Computed values

Q: What does SevenNet-l3i5 (machine-learned potential) give for FePtNi₂ [R-3m] (-1% [0001] uniaxial strain)?
A: The volume per atom is 12.4 A^3/atom.

Task: estimate the GGA-PBEsol result for CuGaTe₂ [P4/mmm].
Answer: volume per atom 21.9 A^3/atom

In the lab, unstrained ScCl3 (R-3) shows a volume of 26.11 Å³/atom (293 K, diffraction).
Q: What does DFT-LDA give for ScCl₃ [R-3] (+1.5% equibiaxial strain in (0001))?
A: The volume per atom is 24.0 A^3/atom.

Task: estimate the PET-OMat-S (machine-learned potential) result for ordered Zr₀.₂₅Ti₀.₇₅N [Cmmm].
Answer: volume per atom 10.3 A^3/atom

Q: What does CHGNet 0.3.0 (machine-learned potential) give for NaY₂Zn₈In [Pmm2]?
A: The volume per atom is 19.5 A^3/atom.

Task: estimate the r²SCAN result for ordered Hg₀.₂₅Zn₀.₇₅Te [P3m1].
Answer: volume per atom 30.1 A^3/atom

Task: estimate the PBEsol+U result for HgZn₃Se₂Te₂ [P3m1] (-1.5% equibiaxial strain in (0001)).
Answer: volume per atom 25.6 A^3/atom

Task: estimate the r²SCAN result for In₂AlP₂As [P3m1] (at 1.5 gigapascals).
Answer: volume per atom 24.2 A^3/atom